DFT (PBEsol) predicts that europium disilicide (No. 139) has a net magnetic moment μ of 2.24 μB per atom.
DFT-LDA gives GaAl2P3 (Imm2) (at 2 GPa) a volume of 19.7 A^3/atom.
hybrid DFT (HSE06) gives Ga₂Cu₂SeTe₃ (No. 5) (-3.6% (001) biaxial strain, out-of-plane dimension fixed) a theoretical bandgap energy of 1.55 eV.
OFR2 gives SnLaCd (No. 194) a volume of 27.1 A^3/atom.
DFT (PBEsol) predicts that KRb₂TeH (No. 123) (uniaxial [100] strain of +3%) has an energy relative to the unstrained structure of 2.809 meV per atom and a longitudinal stress in uniaxial tension (+) or compression (−) of 0.897 GPa.
hybrid DFT (HSE06) gives Ir₂SrAs₂ (No. 139) a theoretical bandgap energy of 0.00 eV.
hybrid DFT (HSE06) gives zinc aluminum selenide (No. 111) a theoretical bandgap energy of 3.09 eV. When ZnAl2Se4 (I-4) is measured, the band gap is 3.52 eV (13 K, optical energy gap).
DFT (PBEsol) gives SnGe₃Si₈ (No. 156) a bulk modulus B_0 of 80 GPa.
DFT (r2SCAN) gives sodium hexafluorotantalate (No. 225) (remark: without LO-TO splitting) an ω_max(Γ) of 705 1/cm.
hybrid DFT (HSE06) gives SnAg₄Au (No. 12) a lowest optical phonon frequency at Γ (imaginary shown as negative) of 48.52 1/cm.
hybrid DFT (HSE06) gives Ta9SnPb2 (C2/m) a formation energy of 0.11 eV per atom.
PBEsol+SOC predicts that RhIr₂Fe (No. 119) (pressurized to 4 GPa) has a net magnetic moment μ of 0.71 μB per atom.
DFT (PBEsol) gives FeMnSi₈ (No. 65) a cell parameter a of 5.256 Å, a b lattice parameter of 10.21 Å, a cell parameter along the c axis of 5.262 Å, a theoretical density of 3.945 g cm⁻³ and an average distance from each atom to its closest neighbor of 2.296 Å.
DFT (PBEsol) predicts that YInSc₂N₄ (No. 65) has a θ_D from the mean sound velocity of 643.1 K.
PET-OMat-S+D3(BJ) (machine-learned potential) predicts that vanadium pentoxide (No. 2) (uniaxial [100] strain of -1%) has a lowest optical phonon frequency at Γ (imaginary shown as negative) of 74.95 1/cm.
DFT (PBEsol) gives dhcp Pd (P63/mmc) a lowest optical phonon frequency at Γ (imaginary shown as negative) of 57.14 1/cm.